compound  symmetry  case  method  remark  result  experimental value
ZrW2SeS5  Cm  on the lattice of ZrHf2SeS5  LDA  -  density of states within about 0.2 eV of the Fermi energy 0.737 states/eV per atom  -
ZnK₂Rb₂P₂  R3̄m  -  PBEsol  doubtful  static dielectric constant ε_0 8.8  -
ZnGeO₃  Amm2  -  HSE06  -  atomic volume 14.4 Å3/atom  -
Al₄PtRu₃  R3̄m  -0.75% (0001) biaxial strain  PET-OMat-S (machine-learned potential)  -  energy relative to the unstrained structure 1.910 meV/atom; average in-plane normal stress (+ tensile, − compressive) -2.995 GPa  -
Hg₂Pb₄Se₅Te  P3̄m1  -  PBEsol  -  stiffness matrix element C33 78.20 GPa; stiffness matrix element C44 20.94 GPa; VRH Poisson's ratio 0.353; isotropic aggregate V_P 3.028 km/s; transverse wave speed c_T in a polycrystalline solid 1.445 km/s; Debye temperature Θ_D from the average sound velocity 161.0 K  -
Pd₈PtLi₃  R3̄m  -  HSE06  -  atomic volume 16.9 Å3/atom  -
CoPt2Pd  P4/mmm  -  PBEsol  -  VRH Poisson's ratio 0.319; isotropic aggregate V_P 4.807 km/s; transverse wave speed c_T in a polycrystalline solid 2.476 km/s; Debye temperature Θ_D from the average sound velocity 343.8 K  -
weberite-type NbLa₃O₇  Pnma  -  HSE06  -  atomic volume 15.1 Å3/atom  volume 14.94 Å³/atom (diffraction)
Pt₃Ta  Pm3̄m  -  LAK  -  computed E_gap 0.00 eV  -
ScAsO4  P21/c  -  r2SCAN  -  transverse wave speed c_T in a polycrystalline solid 4.974 km/s; Debye temperature Θ_D from the average sound velocity 753.2 K  -
RuCuAl  Imma  +0.5% uniaxial strain along [001]  r2SCAN  -  net magnetization 0.31 Bohr magnetons per atom  -
C₄H₁₀N₄O₂  P2₁/c  sheared by +1.8% between the [010] and [001] axes  SCAN0  -  computed direct band gap 6.753 eV  -